Calculated properties

According to r2SCAN, monoclinic NdBiO4 (neodymium bismuth oxide) (C2/c) has a V/N of 14.2 Å³/atom.

According to r²SCAN+rVV10, rhombohedral TaMoS4 (tantalum molybdenum sulfide) (R3m) has a V/N of 18.7 Å³/atom.

At the r2SCAN level, tetragonal Fe-Mn-Ga compound Fe2MnGa (P4/mmm) shows a V/N of 12.6 Å³/atom.

According to r2SCAN, rhombohedral Li2CaCu2As2 (lithium calcium copper arsenide) (R-3m) has a V/N of 16.8 Å³/atom.

At the r2SCAN level, elpasolite Cs2NaLaF6 (Fm-3m) shows a V/N of 19.8 Å³/atom.

At the r2SCAN level, CaGa2S4 (Cccm) shows a V/N of 22.2 Å³/atom. In experiments on CaGa2S4 (P21/c), the volume is 22.55 Å³/atom (270 K, diffraction).

According to r²SCAN+rVV10, monoclinic Hg2MoO4·H2O (C2/c) (spin polarization neglected) has a V/N of 14.8 Å³/atom.

At the r2SCAN level, BiGa(BO3)2 (C2) shows a V/N of 13.2 Å³/atom.

At the r2SCAN level, monoclinic RuAsTe (P21/c) shows a V/N of 19.9 Å³/atom.

According to r²SCAN+rVV10, tetragonal KNa2BN2 (I4/mmm) has a V/N of 14.9 Å³/atom.

At the r2SCAN level, tetragonal monocalcium silicate perovskite (I4/mcm) shows a V/N of 9.1 Å³/atom. Experiment gives CaSiO3 (P-1) a volume of 13.26 Å³/atom (diffraction).

According to r2SCAN, rhombohedral K2Sn2O3 has a V/N of 21.3 Å³/atom. As measured, it has a volume of 21.28 Å³/atom (diffraction).